First-principles data

HfRhAu₂ (P4/mmm); DFT (PBEsol); V/N: 16.6 A^3/atom
PbGe₇ (I-42m); DFT (PBEsol); V/N: 24.8 A^3/atom
Zr₆CN₅ (P-31m); r2SCAN meta-GGA; V/N: 12.2 A^3/atom
KGaSnS₄ (I-4); r²SCAN+D3(BJ); V/N: 27.5 A^3/atom
BaTiIrGa (F-43m); DFT-LDA; V/N: 18.5 A^3/atom
PdIn₂ (Fm-3m); DFT (PBEsol); V/N: 21.4 A^3/atom
Y3LuGaB3 (Cm); SG4; V/N: 17.8 A^3/atom
BiF₃ (Cmcm); DFT-LDA; V/N: 13.0 A^3/atom; vs experiment: BiF3 (Fm-3m): volume 12.10 Å³/atom (295 K, diffraction)
LaZnSi₃ (I-4m2); MACE-MPA-0 (machine-learned potential); V/N: 19.1 A^3/atom
Cs2CdSnI6 (Fm-3m); BEEF-vdW; V/N: 48.3 A^3/atom
ScAuF₄ (P4/mmm); r2SCAN meta-GGA; V/N: 13.0 A^3/atom
HfSi₅Mo₂Ru₄ (I4/mmm); HSE06 hybrid DFT; V/N: 13.4 A^3/atom
PdIr2Si2 (P-3m1); DFT (PBEsol); V/N: 14.3 A^3/atom
SrBi₂O₆ (P-31m), +4.5% biaxial strain in the (10-10) plane; HSE06 hybrid DFT; V/N: 16.9 A^3/atom; vs experiment: unstrained SrBi2O6 (P-31m): volume 15.77 Å³/atom (diffraction)
kesterite Cu₂ZnSnS₄; WC; V/N: 19.9 A^3/atom; vs experiment: volume 20.02 Å³/atom (293 K, diffraction)
Sn₂GeSe₃ (P3m1), -0.8% biaxial strain in the (11-20) plane; DFT (PBEsol); V/N: 24.4 A^3/atom